Calculated properties

| crystal | symmetry | system | experiment | theory | result |
|---|---|---|---|---|---|
| Ca3NS | C2/c | - | - | HSE06 hybrid DFT | calculated direct band gap 0.98 eV |
| pyrite-type OsTe2 | - | at the HSE06 geometry | - | G₀W₀@HSE06 | calculated direct band gap 0.62 eV |
| kesterite-type Cu2ZnGeS4 | - | r²SCAN-relaxed geometry | band gap = 2.25 eV (single crystal, spectroscopic ellipsometry at room temperature) | G₀W₀@r2SCAN | calculated direct band gap 1.86 eV |
| rhombohedral La6IO12 | R-3 | - | - | HSE06 hybrid DFT | calculated direct band gap 1.31 eV; calculated SOC-corrected band gap 1.28 eV |
| Cu2ZnSnSe3S | P1 | - | Cu2ZnSn(S0.25Se0.75)4 (alloy, kesterite, I-4): optical gap = 1.1 eV (film, solar cell absorber, S/(S+Se) ratio by EDS, external quantum efficiency) | GW (G₀W₀@HSE06) | calculated direct band gap 1.17 eV; calculated SOC-corrected band gap 1.16 eV; calculated min. direct gap (incl. SOC) 1.16 eV |
| tetragonal Cd5OS4 | I-4m2 | - | - | GW (G₀W₀@r2SCAN) | calculated direct band gap 2.01 eV; calculated SOC-corrected band gap 2.00 eV; calculated min. direct gap (incl. SOC) 2.00 eV |
| half-Heusler YNiSb | - | - | - | revTPSS | calculated direct band gap 1.22 eV |
| monoclinic Ba3Sr2Ti5O15 | C2/m | r²SCAN-relaxed geometry | Ba0.6Sr0.4TiO3 (alloy, Pm-3m): smallest direct gap = 3.55 eV (film, optical transmission) | G₀W₀@r2SCAN | calculated direct band gap 3.37 eV |